First-principles data

According to RPBE, the (001) surface of LiH (Fm-3m) (10.1 Å film) has a CBM depth below vacuum of 1.58 eV. At the GGA-PBE level, ordered AlP0.5As0.5 (11-20) (R3m, #160) (d_slab = 7.9 Å) shows a CBM depth below vacuum of 4.33 eV. At the optB88-vdW level, a sheet of Bi2BrCl5 (remark: doubtful) shows a CBM depth below vacuum of 4.62 eV. According to rev-vdW-DF2, a free-standing 2D crystal of ZrSSe (P3m1, #156) (N = 3 layers) (remark: doubtful) has a CBM depth below vacuum of 5.38 eV. At the HSE06@PBE level, ordered Hf0.5Zr0.5O2 (010) (Pc, #7) (d_slab = 10.1 Å) shows a CBM depth below vacuum of 2.98 eV. According to PBE+D3(BJ), MgZnSSe (11-20) (R3m, #160) (d_slab = 8.0 Å) has a CBM depth below vacuum of 3.29 eV. According to HSE06@PBE, a free-standing 2D crystal of 2H-WSSe (P6_3mc, #186) (N = 3 layers) (remark: doubtful) has a CBM depth below vacuum of 2.99 eV. According to r²SCAN, the (10-10) surface of SnGe (P63mc) (7.4 Å film, hydrogen-capped) has a CBM depth below vacuum of 3.55 eV. According to vdW-DF, a free-standing 2D crystal of WS2 (P6_3/mmc, #194) (N = 3 layers) has a CBM depth below vacuum of 4.31 eV. As measured, WS2 (R3m) has an electron affinity of 3.62 eV (film, 1 layer, inverse photoemission with UPS). At the optB88-vdW level, a sheet of MoS2 shows a CBM depth below vacuum of 4.46 eV. At the GGA-PBE level, ordered InP0.5Sb0.5 (11-20) (R3m, #160) (d_slab = 6.5 Å) shows a CBM depth below vacuum of 4.40 eV. According to GGA-PBE, a (110) slab of orthorhombic tridymite (SiO2) (C222_1, #20) (d_slab = 4.4 Å) has a CBM depth below vacuum of 2.94 eV. Experimentally, SiO2 (amorphous) has an electron affinity of 0.9 eV (298 K).